First-principles data

crystal, symmetry, case, theory, remark, result, observed
tetragonal Ni9PtFeMn, P4mm, +1% isotropic strain within the (110) plane, PBE, -, "density of states within about 0.4 eV of the Fermi level 1.142 states/eV per atom; spin polarisation near the Fermi level -42.79 %; largest spin moment on one atom 3.401 μB; energy relative to the unstrained cell 2.663 meV/atom; mean in-plane stress, positive in tension 3.668 GPa", -
orthorhombic SnTi2Ba3O9, Cmmm, uniaxial strain ε = +1.2% along [100], rigid-ion Morse (force field), -, "energy relative to the unstrained cell 1.404 meV/atom; uniaxial stress, positive in tension 2.806 GPa", -
monoclinic NiCo4Si10, C2/m, uniaxial strain ε = -1.2% along [010], optB88-vdW, -, volume 13 Å³/atom, -
RuCuAg, I4mm, +0.5% biaxial strain in the (110) plane, PBEsol, -, volume 14 Å³/atom, -
cubic Mn16Hf6Si7, Fm-3m, -, PBE, -, energy of formation -0.5 eV/atom, -
orthorhombic CdYCsSe3, Cmcm, -1% isotropic strain within the (010) plane, PET-OMAD-S (machine-learned potential), -, volume 30 Å³/atom, "unstrained CdYCsSe3 (Cmcm): volume 30.91 Å³/atom (153 K, diffraction)"
wurtzite ZnO, P63mc, -, PBEsol, doubtful, mean electronic relative permittivity 5.634, "electronic permittivity 3.7 (wurtzite, 298 K)"
tetragonal SnTiPb2O6, P4/mmm, -, MACE-MPA-0 (machine-learned potential), -, bulk modulus 161 GPa, -
TaSi, P63/mmc, -, MACE-MPA-0 (machine-learned potential), -, lowest optical phonon at the zone centre (negative if imaginary) 32.68 cm⁻¹, -
monoclinic FeLi2S3, C2/m, -, PBEsol, -, energy of formation -0.8 eV/atom, -
Zn3P2O8, C2/c, +2.4% uniaxial strain along [001], PBE, -, longest distance from P to its first shell of neighbours 1.585 Å; mean transverse strain -0.626 %, -
PtNi3SnSi, P3m1, -, PBEsol, -, density of states within about 0.4 eV of the Fermi level 0.526 states/eV per atom, -
tetragonal ordered Sc0.75Al0.25N, P4/mmm, -, LDA, -, volume 10 Å³/atom, -
CoAg2Cu5, P3m1, -1.5% uniaxial strain along [1-100], EAM (force field), -, "energy relative to the unstrained cell 0.615 meV/atom; uniaxial stress, positive in tension -0.933 GPa", -
Cd4ZnTe5, Imm2, -, Stillinger-Weber (force field), -, lowest optical phonon at the zone centre (negative if imaginary) 44.26 cm⁻¹, -
orthorhombic GaInNAs, Pmm2, -2% isotropic strain within the (100) plane, LDA, -, density of states within about 0.2 eV of the Fermi level 0.189 states/eV per atom; mean Fermi velocity 3.921 10⁵ m/s, -
γ′-PdFe3N, -, -1.5% isotropic strain within the (001) plane, PBEsol, -, net moment 1.6 μB/atom, -
monoclinic ordered Ge0.25Si0.75O2, C2/m, "under biaxial strain of +1% in the (100) plane, other dimensions fixed", rigid-ion Morse (force field), -, "energy relative to the unstrained cell 3.955 meV/atom; mean in-plane stress, positive in tension 7.204 GPa", -
CuGaO2, P3m1, -0.5% biaxial strain in the (0001) plane, PBE+D3(BJ), -, net moment 0.0 μB/atom, -
Ag2ZnSnO4, P-3m1, -, MACE-MPA-0 (machine-learned potential), -, energy of formation -0.9 eV/atom, -
hexagonal MoN, P63mc, -, r²SCAN, -, density of states within about 0.2 eV of the Fermi level 0.684 states/eV per atom; mean Fermi velocity 3.886 10⁵ m/s, -
triclinic Co5La3GeO14, P1, -, PBE+U, -, lattice constant a 5.197 Å; lattice constant b 8.184 Å; lattice constant c 8.266 Å, -
cubic ScInCs2H6, Fm-3m, -, PBEsol, -, calculated band gap 1.0 eV, -
orthorhombic Pt2NbSi3, Pmc21, -, LDA, -, density of states within about 0.4 eV of the Fermi level 0.301 states/eV per atom, -